Crystal; Symmetry; Case; Functional; Result; experimental value
CaFe2(CO3)4; No. 2; -; r2SCAN+U; volume 11 Å³ per atom; -
BiCrO3; No. 15; -; r2SCAN+U; volume 12 Å³ per atom; volume = 11.77 Å³/atom (50 K, diffraction)
LiMg3BiTe2; No. 31; -; r2SCAN+rVV10; energy of formation -0.8 eV per atom; -
SrCoP; I41md; (101) surface; DFT-r2SCAN; surface energy 0.9 J/m²; -
Fe2SBr2; No. 2; -; r2SCAN+rVV10; volume 22 Å³ per atom; -
Sc2HfSi; No. 86; -; DFT-r2SCAN; volume 21 Å³ per atom; -
TiAg5Hg; No. 99; treated as non-magnetic; DFT-r2SCAN; energy of formation 0.0 eV per atom; -
BiPt3O4; Pm-3n; (310) surface; DFT-PBEsol; surface energy 0.4 J/m²; -